Mn2FeMoO6 [R3] was studied in r²SCAN-L (remark: doubtful: the run may have ended in a false, metastable or unconverged electronic or spin state), where its theoretical band-gap energy equals 0.18 eV.
CH3N3O2Se [P-1] was studied in HSE06+D3, where its theoretical band-gap energy equals 5.13 eV.
Within HSE06, ordered GeSe0.5Te0.5 [Pmn21] (ε_biax = +2.4% in the (010) plane) is found to have a theoretical band-gap energy of 1.17 eV.
Within HISS, CaInSn [P63/mmc] (at a pressure of 2 GPa) is found to have a theoretical band-gap energy of 0.00 eV.
Within HSE06, ordered Sr0.5Ca0.5Se2 [C2/m] is found to have a theoretical band-gap energy of 0.00 eV.
Within PBE0, Pd2TeSeO6 [Cm] is found to have a theoretical band-gap energy of 3.36 eV.
Pb3Ge7 [I-4m2] was studied in OFR2, where its theoretical band-gap energy equals 0.00 eV.
hexagonal FeGe [P6/mmm] was studied in r²SCAN-L, where its theoretical band-gap energy equals 0.00 eV. In experiments on FeGe (P6/mmm), the band gap is 0 eV (hexagonal kagome (CoSn type), metallic, no gap).
pyrite-type ZnO2 was studied in GLLB-SC, where its theoretical band-gap energy equals 4.30 eV. Experiment gives ZnO2 (Pa-3) a band gap of 4.6 eV (nanostructure, optical absorption).
Within HSE06+D3(BJ), AsSe [P21/c] (+2% uniaxial deformation along [010]) is found to have a theoretical band-gap energy of 1.86 eV. As measured, unstrained AsSe (amorphous) has an optical gap of 1.55 eV (298 K, glass; edge at 15% transmission, 0.178 cm thick (absorption about 8 cm-1), optical transmission).
Within LDA, Y6Rh2Al5SnGe4 [Amm2] is found to have a theoretical band-gap energy of 0.00 eV.
Within PBEsol+DMFT, VPt2S3Se3 [Cm] (using the SnPt2S3Se3 cell parameters) is found to have a theoretical band-gap energy of 0.00 eV.
Within HSE06, Ba2ZnS3 [Pnma] (+0.8% biaxial strain in the (001) plane) is found to have a theoretical band-gap energy of 2.93 eV. In experiments on unstrained Ba2ZnS3 (Pnma), the band gap is 3.18 eV (powder, optical absorption spectrum).
Within HSE06, Al4BP5 [I-4m2] is found to have a theoretical band-gap energy of 1.75 eV.
Ta4OsFe3 [P4/mmm] was studied in HSE06, where its theoretical band-gap energy equals 0.00 eV.
Within PBEsol+DMFT, CsScMnI6 [P312] (ε_biax = +3% in the (0001) plane) is found to have a theoretical band-gap energy of 2.13 eV.